crystal; space group; system; functional; formation energy [eV/atom]; expt.
NbCuCs2Te4; Fddd, #70; -; r²SCAN+rVV10; -0.82; -
Ni3As2; P-4m2, #115; -; DFT-r2SCAN; -0.16; -
Ti2MgN3; P-3m1, #164; -; DFT-r2SCAN; -1.70; -
GeSb2Te4; R3m, #160; -; r²SCAN+rVV10; -0.10; GeSb2Te4 (phase not stated): formation enthalpy = -92 kJ/mol, or -0.136 eV/atom
TiGa2O5; P21/c, #14; no spin; DFT-r2SCAN; -2.40; -
ZrAsSe; P4/nmm, #129; -; DFT-r2SCAN; -1.19; -
Al3ScN4; Amm2, #38; -; DFT-r2SCAN; -1.57; -
MnMoNb4; P4/mmm, #123; -; DFT-r2SCAN; -0.01; -
NaLiZnS2; P3m1; -; r²SCAN+rVV10; -1.26; -
NbKSe2; P63/mmc, #194; -; r²SCAN+rVV10; -1.20; -
TiZr3O8; I-42m, #121; -; r²SCANh; -3.65; -
CuCs2O2; I4/mmm, #139; -; rev-vdW-DF2; -1.15; -
Sc5Li3Se8; R-3m, #166; -; DFT-r2SCAN; -1.84; -
Mn2GaB2; Cmmm; -; DFT-r2SCAN; -0.29; -
RhMg2Sc2; I4/mmm, #139; -; DFT-r2SCAN; -0.45; -
Al4Co5Fe; R-3m, #166; -; DFT-r2SCAN; -0.45; -
Li2Mg3Si2; P42mc; -; r²SCANh; -0.23; -
Ho2NiSi; P21/m; -; DFT-r2SCAN; -0.69; -
CaCuAs; P63/mmc; -; DFT-r2SCAN; -0.95; -
LaPdIn5; P4/mmm; -; r²SCAN+rVV10; -0.57; -
In2MgLi5; R-3m, #166; -; DFT-r2SCAN; -0.29; -
beta-Mg2Si; -; -; DFT-HSE06; -0.19; formation enthalpy = -63.59 kJ/mol, or -0.2197 eV/atom (cubic)
TlAgS; Pnma; -; DFT-r2SCAN; -0.29; formation enthalpy = -72.91 kJ/mol, or -0.2519 eV/atom (298 K, EMF)
PdK2As2; Cmcm, #63; -; DFT-r2SCAN; -0.63; -
low-temperature tetragonal (LTT) NiNd2O4; -; -; DFT-r2SCAN; -2.90; -
Hf2ON; P-3m1, #164; -; optB86b-vdW; -2.20; -
Li2Ti6O13; C2/m; -; r²SCANh; -3.21; -
Li3InGe; R3m; -; r²SCAN+rVV10; -0.31; -
Zn2Ir3Ac; P6/mmm, #191; -; DFT-r2SCAN; -0.50; -
Ru2TaZr; P4/mmm, #123; -; DFT-r2SCAN; -0.53; -
Au2Se3; Fdd2, #43; -; r²SCAN+rVV10; 0.13; -
Na2SiS3; Cmc21, #36; -; r²SCAN+rVV10; -1.15; -